Simulation summary

Compound  Symmetry  System  experiment  Theory  Result
KVBr6  C2/m  -  -  HSE06  calculated smallest direct gap 1.409 eV
Sr3Bi2O8  R-3m  at the lattice parameters of Sr3V2O8  -  HSE06  calculated smallest direct gap 3.003 eV
rock-salt CaTe  Fm-3m  +4.5% biaxial strain in the (110) plane, other dimensions held  -  PBEsol  calculated smallest direct gap 2.329 eV
KHClI  Pm  -  -  HSE06  calculated smallest direct gap 4.877 eV; Voigt–Reuss–Hill shear modulus 2.50 GPa; VRH Young's modulus 6.54 GPa; polycrystalline Poisson's ratio ν (Hill average) 0.307; polycrystalline longitudinal elastic wave velocity vl 2.036 km s⁻¹; vt (polycrystal) 1.075 km s⁻¹
GeSi3  P-4m2  +2.4% uniaxial strain along [100]  -  TASK  calculated smallest direct gap 0.783 eV
GaAl2N3  I-4m2  -3% biaxial strain in the (001) plane  GaAl2N3 (alloy, P63mc): band gap = 4.87 eV (film, optical transmittance and reflectance)  HSE06@PBE  calculated smallest direct gap 4.728 eV
Cd5HgZn2S8  P3m1  at the lattice parameters of Cd5HgZn2Se8  -  MS0  calculated smallest direct gap 0.864 eV
Ag4Cl3Br  I-42m  +1.5% uniaxial strain along [001]  -  HISS  calculated smallest direct gap 3.224 eV
chalcopyrite cadmium germanium phosphide  I-42d  -  band gap = 1.8 eV (0 K)  r2SCAN  calculated smallest direct gap 1.237 eV
Hf3Pt2SSe9  P3m1  -1% uniaxial strain along [1-100]  -  RS-DDH+SOC  calculated smallest direct gap 1.392 eV
Sr3Sn2O7  Cmmm  at the lattice parameters of Ba3Sn2O7  -  HSE06  calculated smallest direct gap 3.506 eV
NbPtGa  F-43m  +1% [001] uniaxial strain  -  LDA  calculated smallest direct gap 0.379 eV
tetragonal SiS2  I-42d  +1.6% biaxial strain in the (001) plane  -  GW (G0W0 from r2SCAN)  calculated smallest direct gap 4.943 eV
HfZr2S2Se4  P3m1  +0.75% (0001) biaxial strain  -  rVV10  calculated smallest direct gap 0.916 eV
carbon dioxide (CO2)  Pnma  -  -  HSE06+D3  calculated smallest direct gap 8.434 eV
cinnabar (mercury sulfide)  -  [0001] axis strained by +1.5%, remaining dimensions unchanged  unstrained HgS (hexagonal, P3121): band gap = 2.0 eV (300 K)  HSE06+D3(BJ)  calculated smallest direct gap 2.368 eV